Calculations on Li₂CaPbO₄ (lithium calcium lead oxide) (I4̄2m, tetragonal) with DFT (PBEsol) (remark: without LO-TO splitting) yield a maximum zone-center phonon frequency (no LO-TO splitting) of 535 cm^-1. With PET-OMAD-S (machine-learned potential), we obtain for Ba₂TeS (P4/mmm, tetragonal) a Hill shear modulus of 19.77 GPa, an E_Hill of 50.31 GPa, a max. Γ phonon freq. (computed cell) of 134.6 cm^-1, an energy relative to the composition-weighted average of BaS and BaTe in their Fm3̄m forms of 84.61 meV atom⁻¹, a polycrystalline Poisson's ratio ν (Hill average) of 0.273 and a longitudinal wave velocity of the polycrystalline aggregate of 3.615 km/s. Calculations on rock-salt TiN (Fm-3m) (+3.6% uniaxial strain along [001], other dimensions held) with DFT (PBEsol) yield an electronic density of states near the Fermi level (within about 0.2 eV) of 0.423 states/eV per atom, a mean Fermi velocity ⟨v_F⟩ of 7.016 10⁵ m/s, a direction-averaged Drude plasma frequency of 7.700 eV, an unscreened plasma energy in the basal plane of 7.805 eV, a c-axis Drude plasma frequency of 7.485 eV and a ⟨ρλ⟩ (orientational average) of 6.033 10⁻¹⁶ Ω m². Measurements on unstrained TiN (Fm-3m) find a plasma energy of 7 eV. With HSE06@PBE, we obtain for InAlN₂ (indium aluminum nitride) (P3m1, trigonal) (-1.6% biaxial strain in the (0001) plane) a computed lowest direct band-gap energy E_dir of 1.976 eV. Experimentally, Al0.5In0.5N (alloy, wurtzite, P63mc) has an optical gap of 2.56 eV (film, sputtered on sapphire, degenerate n-type 10^20-10^21 cm-3, Burstein-Moss shifted). Calculations on NbVC (niobium vanadium carbide) (P3m1, trigonal) with PET-OMAD-S (machine-learned potential) (remark: without LO-TO splitting) yield a maximum zone-center phonon frequency (no LO-TO splitting) of 649 cm^-1. With DFT (r2SCAN), we obtain for cesium hexachlorogermanate (Fm3̄m, cubic) an atomic volume of 30.6 Å³/atom. As measured, it has a volume of 29.56 Å³/atom (diffraction). With DFT (PBEsol), we obtain for Be₂TeSe (P4̄m2, tetragonal) an average lattice thermal conductivity at 300 K of 54.57 W m-1 K-1, an in-plane (⊥ c) lattice thermal conductivity at 300 K of 59.52 W m-1 K-1, a κ_ph ∥ c at 300 K of 44.68 W m-1 K-1 and a mean phonon thermal conductivity κ_ph at 300 K, excluding phonon-isotope scattering of 86.80 W m-1 K-1. With DFT (r2SCAN), we obtain for HgF2 (Fm-3m) (-0.8% uniaxial strain along [111]) an a of 5.561 angstrom, a calculated density of 9.216 g/cc, a mean nearest-neighbour (NN) spacing of 2.392 angstrom, a shortest bond length from F to its first coordination sphere of 2.392 angstrom, a longest F bond length in the first coordination shell of 2.413 angstrom and a ⟨ε_⊥⟩ of 0.386 %. Experiment gives unstrained HgF2 (fluorite type, Fm-3m) a = 5.54 Å. With DFT (PBEsol), we obtain for CsBr2F (P4/mmm) (+1% biaxial strain in the (001) plane) a strain energy per atom of 0.544 meV atom⁻¹ and a ⟨σ_∥⟩ (tension positive) of 0.293 GPa. With DFT (PBEsol), we obtain for GaBNP (P3m1) (-1.5% biaxial strain in the (0001) plane) an atomic volume of 11.4 Å³/atom. With optB88-vdW, we obtain for fluorite-type AuIn₂ (at 1 GPa) an atomic volume of 24.7 Å³/atom. Experiment gives AuIn2 (Fm-3m) at ambient pressure a volume of 22.91 Å³/atom (diffraction). With DFT-LDA, we obtain for Sr (Fm-3m) an atomic volume of 48.6 Å³/atom. Experimentally, it has a volume of 56.32 Å³/atom (diffraction). With DFT-LDA, we obtain for cubic barium chloride (Fm3̄m, cubic) a B_0 of 39 GPa. Measurements on BaCl2 (Pnma) find a bulk modulus of 47.2 GPa. Calculations on strontium sulfide (Fm3̄m, cubic) (on the lattice of CaS) with DFT (PBEsol) (remark: without LO-TO splitting) yield a maximum zone-center phonon frequency (no LO-TO splitting) of 255 cm^-1. Experimentally, unstrained SrS (NaCl type, Fm-3m) has a zone-centre TO phonon of 194 cm⁻¹. Calculations on TaNbC (tantalum niobium carbide) (P3m1, trigonal) with DFT (PBEsol) yield a single-crystal elastic constant C13 of 138.8 GPa, a single-crystal elastic constant C33 of 481.7 GPa, a single-crystal elastic constant C44 of 103.7 GPa, a direction-averaged Drude plasma frequency of 2.990 eV, an unscreened plasma energy in the basal plane of 2.902 eV and a c-axis Drude plasma frequency of 3.159 eV. With DFT (PBEsol), we obtain for Cu4IBr3 (P-43m) (remark: doubtful) an average ε_∞ of 7.142 and a mean long-wavelength refractive index of 2.672. With DFT (r2SCAN), we obtain for ZrWC₂ (zirconium tungsten carbide) (P6̄m2, hexagonal) an electronic density of states near the Fermi level (within about 0.2 eV) of 0.147 states/eV per atom, a Hill shear modulus of 155.4 GPa, an E_Hill of 398.0 GPa, a single-crystal elastic constant C11 of 553.1 GPa, a single-crystal elastic constant C12 of 190.6 GPa and a single-crystal elastic constant C13 of 149.0 GPa. Calculations on CdZnS₂ (cadmium zinc sulfide) (P4̄m2, tetragonal) with PBE+D3(BJ) (remark: without LO-TO splitting) yield a maximum zone-center phonon frequency (no LO-TO splitting) of 308 cm^-1. Calculations on potassium tetrabromopalladate(II) (P4/mmm, tetragonal) with DFT (PBEsol) (remark: doubtful) yield a hole effective mass (harmonic mean over directions) of 3.335 mₑ. Calculations on TiSiC2 (P-4m2) with DFT (PBEsol) yield a B_0 of 189 GPa. Calculations on CdMgS₂ (cadmium magnesium sulfide) (R3m, rhombohedral) with DFT (PBEsol) yield a lowest q = 0 optical phonon frequency ν_opt (minus sign if imaginary) of 57.96 cm^-1. With DFT (PBEsol), we obtain for LaPS4 (I-4) a calculated density of 4.020 g/cc, a mean nearest-neighbour (NN) spacing of 2.214 angstrom, an a of 7.092 angstrom, a unit cell dimension c of 4.896 angstrom and an average La-site bond length (4 nearest neighbors) of 3.089 angstrom. Calculations on zinc-blende AlAs (F-43m) (-3% uniaxial strain along [111]) with PET-OMat-S (machine-learned potential) yield an atomic volume of 23.1 Å³/atom. In experiments on unstrained AlAs (F-43m), the volume is 22.67 Å³/atom (diffraction). With GW (G0W0 from PBEsol), we obtain for LiF (Fm-3m) (at 4.5 GPa) a computed lowest direct band-gap energy E_dir of 14.04 eV. Measurements on LiF (Fm-3m) at ambient pressure find a band gap of 13.7 eV (single crystal, direct). With DFT (PBEsol), we obtain for rock-salt scandium antimonide a calculated density of 5.649 g/cc, a mean nearest-neighbour (NN) spacing of 2.904 angstrom, an a of 5.809 angstrom and an average Sb-site bond length (6 nearest neighbors) of 2.904 angstrom. Experimentally, it has a = 5.859 Å (NaCl type). Calculations on LiCaF₃ (lithium calcium fluoride) (Pm3̄m, cubic) with PET-MAD-S 1.6 (machine-learned potential) (remark: without LO-TO splitting) yield a maximum zone-center phonon frequency (no LO-TO splitting) of 593 cm^-1. With DFT-LDA, we obtain for trititanium aluminide (P6₃/mmc, hexagonal) (at 4.5 GPa) an atomic volume of 15.1 Å³/atom. Measurements on Ti3Al (P63/mmc) at ambient pressure find a volume of 16.72 Å³/atom (300 K, diffraction). With DFT (r2SCAN), we obtain for intermetallic MgZn (Pmma, orthorhombic) a computed E_g of 0.00 eV. In experiments on MgZn (Pmma), the band gap is 0 eV (oP4 (AuCd type), a metal, no gap). Calculations on Mo (Im-3m) (+4.5% shear strain between [110] and [001]) with PW91 yield an electronic density of states near the Fermi level (within about 0.2 eV) of 0.619 states/eV per atom, a mean Fermi velocity ⟨v_F⟩ of 8.139 10⁵ m/s, a direction-averaged Drude plasma frequency of 8.931 eV and a ⟨ρλ⟩ (orientational average) of 5.729 10⁻¹⁶ Ω m². Measurements on Mo (Im-3m) find a product of resistivity and mean free path of 7.7 10⁻¹⁶ Ω m² (film, 295 K, by Fuchs' model, Fuchs-Sondheimer fit of resistivity against thickness). Measurements on unstrained Mo (Im-3m) find a plasma energy of 7.46 eV (Drude fit by eye to infrared optical constants). With DFT (PBEsol), we obtain for BeZnS₂ (beryllium zinc sulfide) (R3m, rhombohedral) (+1.5% uniaxial strain along [0001]) a ⟨ε_⊥⟩ of -0.338 %. Calculations on In₂GaPAs₂ (I4̄m2, tetragonal) with DFT (PBEsol) yield a formation enthalpy of -0.22 eV atom⁻¹. With RPBE, we obtain for stishovite (SiO2) (P42/mnm) (+1% uniaxial strain along [110]) a computed lowest direct band-gap energy E_dir of 5.311 eV. Measurements on unstrained SiO2 (P42/mnm) find an optical gap of 8.75 eV (single crystal, 290 K, optical absorption threshold).